Simulation summary

When Br (C2/m) (at 6 GPa) is calculated with DFT (LDA), the average volume per atom is 24.0 Å³/atom. In experiments on Br (Cmce) at ambient pressure, the volume is 32.57 Å³/atom (123 K, diffraction). When ScZrNi$_{4}$Al$_{2}$ (P$\bar{6}$m2) is calculated with DFT-PBEsol, the frequency of the lowest Γ-point optical mode (negative values denote imaginary frequencies) is 115.5 cm-1. When VTeS (P2/m) (ISPIN = 1) is calculated with DFT-r2SCAN (remark: doubtful: it includes the strain energy of another functional's geometry), the energy relative to the ferromagnetically initialized configuration is 129.7 meV per V atom. When In$_{6}$O$_{3}$N$_{2}$ (C2/m) is calculated with DFT-HSE06, the average volume per atom is 15.1 Å³/atom. When Zn$_{2}$SnSiP$_{4}$ (I$\bar{4}$) is calculated with r2SCAN+rVV10, the calculated energy gap is 1.43 eV. We ran DFT-r2SCAN on Ba$_{4}$MgAgSn$_{4}$ (Cm) (sheared by +6.75% between the [100] and [010] axes) and found that its density of states within about 0.2 eV of the Fermi energy is 0.403 states/eV per atom, its E$_{strained}$ − E$_{unstrained}$ is 10.39 meV atom⁻¹ and its shear component of the stress tensor is 1.403 GPa. When AuCl$_{3}$ (gold(III) chloride) (P2$_{1}$/c) ((001) biaxial strain, ε$_{∥}$ = +2.25%, ε$_{⊥}$ = 0) is calculated with r2SCAN+D3(BJ), the median energy of optical transitions is 4.665 eV. We ran MACE-MPA-0+D3(BJ) (machine-learned potential) on HfPt$_{2}$S$_{6}$ (P$\bar{3}$1m) (remark: without LO-TO splitting) and found that its highest phonon wavenumber at q = 0 (without LO–TO splitting) is 342 cm-1.